We ran HSE06 on TlAlTe2 in I4/mcm, No. 140 and found that its computed Eg is 1.01 eV.
We ran HSE06 on ZrCl in P-43m, No. 215 and found that its computed Eg is 0.00 eV.
We ran r2SCAN on CuHfNS in R-3m and found that its computed Eg is 1.12 eV.
As measured, KMgBi (P4/nmm) has a band gap of 0.02 eV (single crystal, 5.2 K, scanning tunnelling spectroscopy). When KMgBi in P4/nmm is calculated with HSE06 with spin-orbit coupling, the computed Eg is 0.37 eV.